## tetragonal In<sub>2</sub>GaP<sub>3</sub> (I-4m2, no. 119)
r²SCAN0 results
calculated E<sub>g</sub>^dir: 2.307 eV

## zinc-blende CdS (F-43m)
r2SCAN results
cell volume per atom: 25.3 Å3/atom
lab value: volume 24.81 Å³/atom (diffraction)

## orthorhombic HZO (HfZrO<sub>4</sub>) (Cmmm, no. 65), +1.6% uniaxial deformation along [001], cell otherwise fixed
PBEsol results
energy relative to the unstrained structure: 4.331 meV atom⁻¹
uniaxial stress (+ tensile, − compressive): 7.272 GPa

## tetragonal CdZn<sub>4</sub>S<sub>5</sub> (I-4m2, no. 119)
PET-MAD-S 1.6 (machine-learned potential) results
cell volume per atom: 20.6 Å3/atom